DFT results

Crystal, Space group, System, Functional, Remark, Result, experiment
Zr3SbH, Pm-3m, -, DFT-r2SCAN, -, calculated density 7.41 g/cm3; decomposition energy (negative if stable) 85 meV per atom; E_coh 4.95 eV/atom; electronic DOS g(E_F) 0.91 per eV per atom, -
tetragonal MgP2O6 (magnesium metaphosphate), I4122, -, DFT-PBE, -, magnetization M 0.0 μB per atom, -
trigonal Al1 Cl1 La1, P-3m1, -, r2SCAN+rVV10, -, calculated density 3.97 g/cm3; decomposition energy (negative if stable) 54 meV per atom; E_coh 4.63 eV/atom; electronic DOS g(E_F) 0.41 per eV per atom, -
orthorhombic Hf1 O3 Yb1, Pnma, -, the free ion's multiplets, -, "μ_eff (free f ion, 300 K) 0.00 μB", -
triclinic Au2 Cl2 I2 Pt1, P-1, -, r2SCAN+rVV10, -, magnetization M 0.0 μB per atom, -
orthorhombic Mn1 Ni1 Si1, Pnma, -, DFT-r2SCAN, -, calculated density 6.55 g/cm3; E_coh 4.71 eV/atom; electronic DOS g(E_F) 0.244 per eV per atom, -
monoclinic Mg3 O5 V2, P21/m, -, DFT-r2SCAN, -, calculated density 4.45 g/cm3; decomposition energy (negative if stable) 13 meV per atom; E_coh 5.54 eV/atom, -
trigonal Au2 Ca1 Gd1 Ge2, P3m1, -, DFT-r2SCAN, -, site magnetic moment (max.) 7.08 μB; saturation magnetisation μ_0M_s 0.00 T; absolute value of the spin polarization at E_F 0.0 %; energy gain of the FM state over the most stable alternative spin configuration -4 meV per magnetic atom, -
tetragonal ordered Mg0.8Cd0.2Ag, P4/mmm, -, DFT-r2SCAN, -, calculated E_gap 0.0 eV, -
hexagonal Cd2 Y1, P6/mmm, -, DFT-r2SCAN, -, calculated density 7.14 g/cm3; decomposition energy (negative if stable) -34 meV per atom; E_coh 2.47 eV/atom; electronic DOS g(E_F) 0.61 per eV per atom, -
monoclinic F1 O3 V2, Cc, -, r2SCAN+U+rVV10, -, calculated E_gap 0.0 eV, -
beta-KSbP2Se6, -, -, DFT-PBE, -, magnetization M 0.0 μB per atom, -
orthorhombic Gd1 N4 Nb1 V1, Amm2, -, DFT-r2SCAN, -, enthalpy of formation -1.3 eV/atom, -
trigonal ordered Rb1.5Na0.5WO4, P-3m1, -, DFT-HSE06, -, calculated E_gap 6.5 eV, -
monoclinic ordered SrSe0.25S0.75, C2/m, -, r2SCAN+rVV10, -, magnetization M 0.0 μB per atom, -
monoclinic Cs1 Fe1 O2, Cc, transition: Curie, r2SCAN linear response, -, mean-field T_C from linear-response exchange parameters 1634 K; Curie-Weiss temperature from linear response -1556 K; width of the magnon spectrum calculated by linear response 187 meV, -
triclinic Fe3 O12 Ti5, P1, -, r2SCAN+U, the magnetic order is undecided, site magnetic moment (max.) 3.41 μB; saturation magnetisation μ_0M_s 0.11 T; energy gain of the FM state over the most stable alternative spin configuration -14 meV per magnetic atom, -
monoclinic Co1 F6 Fe1 He2, P2/m, -, r2SCAN+U, -, magnetization M 0.0 μB per atom, -
monoclinic Eu1 F3 H1, P21/m, -, DFT-r2SCAN, the magnetic order is undecided, magnetization M 1.4 μB per atom, -
SrNi3Pd2Sb3, Cmcm, -, DFT-r2SCAN, -, volume 19 Å^3/atom, -
orthorhombic Cl1 I1 Sn1, Pnma, -, r2SCAN+rVV10, -, volume 35 Å^3/atom, -
BeO, P63mc, -, DFT-r2SCAN, -, calculated density 3.03 g/cm3; decomposition energy (negative if stable) -2960 meV per atom; E_coh 6.29 eV/atom, "BeO (alpha, hexagonal, P63mc): density 3 g/cm³; BeO (hexagonal, P63mc): cohesive energy 6.07 eV per atom (atomization enthalpy at 298 K, thermochemical cycle)"
monoclinic NaZnPO4 (sodium zinc phosphate), P21/c, -, DFT-PBEsol, -, calculated smallest valence-to-conduction band separation at the same k-point 3.95 eV, -
monoclinic B1 Ca1 H1 O3, P21, -, r2SCAN+rVV10, -, calculated density 2.62 g/cm3; decomposition energy (negative if stable) 9 meV per atom; E_coh 5.84 eV/atom, -
cubic Ag1 Ir1 O3, Fd-3m, -, DFT-r2SCAN, -, site magnetic moment (max.) 0.50 μB; saturation magnetisation μ_0M_s 0.00 T; absolute value of the spin polarization at E_F 0.0 %; energy gain of the FM state over the most stable alternative spin configuration -7 meV per magnetic atom, -
rhombohedral Co14 Ni3 Th2, R-3m, -, DFT-r2SCAN, -, enthalpy of formation -0.1 eV/atom, -
tetragonal Co1 Ga2 Mn1, I4/mmm, -, DFT-PBE, -, calculated density 8.17 g/cm3; decomposition energy (negative if stable) 71 meV per atom; E_coh 3.67 eV/atom; electronic DOS g(E_F) 0.79 per eV per atom, -
Tl3SbSe3, R3m, -, DFT-HSE06, -, calculated smallest valence-to-conduction band separation at the same k-point 1.48 eV, -
K2MoCl6, Fm-3m, -, DFT-PBE, -, volume 28 Å^3/atom, volume 26.55 Å³/atom (diffraction)
rock salt copper(I) bromide, -, -, HSEsol, -, calculated E_gap 1.9 eV, "CuBr (zincblende, F-43m): band gap 2.98 eV"
defect chalcopyrite Hg2SnSe4, -, -, DFT-HSE06, -, calculated E_gap 1.1 eV, -
monoclinic Au1 Co1 F8, C2/m, -, r2SCAN+U, -, volume 13 Å^3/atom, -